| Compound | Space group | System | Functional | Calculated E_gap [eV] | observed |
|---|---|---|---|---|---|
| Al2B2As3Sb | Cm, #8 | (010)-oriented surface, 3.7 Å slab | PBEsol | 1.3 | - |
| B2 MgAu | Pm-3m, #221 | (110)-oriented surface, 16.1 Å slab | LDA | 0.0 | - |
| ordered In0.5Ga0.5S | R3m, #160 | 2D form, 1L | HSE06@PBE | 2.8 | - |
| WMoS4 | Pmma | - | PBE0@PBE | 2.0 | WMoS4 (alloy, P63/mmc): band gap = 1.4 eV (photoluminescence at ambient conditions) |